First-principles data

Formula, Symmetry, System, Functional, Remark, Result, experiment
cubic calcium fluoride, No. 225, -, PET-OMat-S (machine-learned potential), -, lowest optical phonon at the zone centre (negative if imaginary) 234.9 cm⁻¹, -
NaSbSeTe, -, "freestanding sheet, uniaxial strain of +1.2% parallel to the shortest primitive vector", SevenNet-l3i5 (machine-learned potential), -, "energy relative to the unstrained cell 0.456 meV/atom; uniaxial stress, positive in tension 0.520 N/m", -
trigonal Bi7AsSe4, No. 156, -, PBE+D3(BJ), -, lattice constant a 4.107 Å; lattice constant c 23.84 Å; density 8.837 g/cm³; mean distance to the nearest neighbour 2.970 Å, -
cubic Cu2AuSb, No. 216, -, DFT (LDA), -, density of states within about 0.2 eV of the Fermi level 0.433 states/eV per atom; mean Fermi velocity 5.494 10⁵ m/s, -
B2 TiRu, No. 221, at 2 gigapascals, PBEsol+SOC, -, density of states within about 0.2 eV of the Fermi level 0.260 states/eV per atom; mean Fermi velocity 6.945 10⁵ m/s, -
tetragonal SnCuO2, No. 99, -, rVV10, -, mean Fermi velocity 3.737 10⁵ m/s, -
cubic tetracobalt nitride, No. 221, -, DFT-PBE, -, lattice constant a 3.732 Å; density 7.978 g/cm³; mean distance to the nearest neighbour 2.021 Å; shortest distance from N to its first shell of neighbours 1.866 Å; longest distance from N to its first shell of neighbours 1.866 Å, a = 3.738 Å
trigonal Ga6N5P, No. 156, -, GFN1-xTB (tight binding), without LO-TO splitting, highest zone-center phonon 471 cm-1, -